Computed values

Q: What does HSE06 give for La-site Sc in rhombohedral perovskite CuLaO3 (1 of 8 replaced) (remark: doubtful: it includes the strain energy of another functional's geometry)?
A: The substitution energy is 1.3 eV.

Task: estimate the PBEsol result for the AlC2Hf4Se (11-20) surface in P-6m2, No. 187 (film thickness 5.0 Å).
Answer: average DOS within approximately ±0.2 eV of the Fermi level 0.640 states/eV per atom

Task: estimate the PBEsol result for Cd6MgZnS8 in Pm.
Answer: formation energy per atom -0.7 eV per atom

Q: What does SCAN+rVV10 give for a neutral Na vacancy (site 1 of 2) in CdGeNa2Se4 in I-4, No. 82 (32-atom supercell) (remark: doubtful: the moment doesn't fit the electron count, so bands are partly filled on this k-mesh)?
A: The M_tot per cell is 0.865 μ_B and the maximum local spin moment is 0.048 μ_B.

Q: What does HSE06 give for In-site Tl (next to 2 S) in Ba5In4S7Te4 in Imm2, No. 44 (1 of 8 replaced)?
A: The theoretical largest eigenvalue gap in the neighborhood of the Fermi level is 1.798 eV and the theoretical E_LUMO − E_HOMO is 1.798 eV.
Measurements on undoped Ba5In4S7Te4 (Imm2) find a band gap of 2.13 eV (optical absorption edge).

Q: What does PBEsol give for a sheet of HfS2Cl2?
A: The ionisation energy is 6.1 eV.

Task: estimate the OFR2 result for Si-site P in Sc2SiTe in R-3m, No. 166 (1 of 7 replaced).
Answer: average DOS within approximately ±0.4 eV of the Fermi level 0.223 states/eV per atom

Task: estimate the SCAN+rVV10 result for a (100) film of TaRuRhGe (about 8 Å thick, with Pt for the outermost Rh).
Answer: work function Φ 5.0 eV

Q: What does GAM give for Sn-site As in LaNi2ScSn2 in P-3m1, No. 164 (with 12.5% arsenic)?
A: The average DOS within approximately ±0.4 eV of the Fermi level is 0.735 states/eV per atom.

Task: estimate the r2SCAN+SOC result for the Ir2VZn (110) surface in P4/mmm, No. 123 (film thickness 3.9 Å).
Answer: surface energy per unit area 2.6 J/m^2

Task: estimate the r²SCAN result for the PbSn2Te3 (100) surface in Immm, No. 71 (film thickness 4.5 Å).
Answer: theoretical min. direct gap 1.150 eV

Q: What does HSE06 give for the AlCu2PtSc4 (11-20) surface in R-3m, No. 166 (film thickness 4.6 Å)?
A: The average DOS within approximately ±0.2 eV of the Fermi level is 0.756 states/eV per atom.

Q: What does PBEsol give for the (10-10) surface of Nb3V3Pt2 in R32 (10.1 Å film)?
A: The average DOS within approximately ±0.2 eV of the Fermi level is 1.313 states/eV per atom.

Task: estimate the HSE06+D3(BJ) result for Pt3S8V in P-3m1, No. 164.
Answer: average DOS within approximately ±0.4 eV of the Fermi level 0.118 states/eV per atom, spin polarization P close to the Fermi level 56.11 % and maximum local spin moment 1.204 μ_B

Task: estimate the r2SCAN+rVV10 result for S4SnZr in P21/m, No. 11 (remark: doubtful: it includes the strain energy of another functional's geometry).
Answer: formation energy per atom -1.2 eV per atom

Task: estimate the BEEF-vdW result for MoNb2AlC3 in Cm.
Answer: average DOS within approximately ±0.4 eV of the Fermi level 0.373 states/eV per atom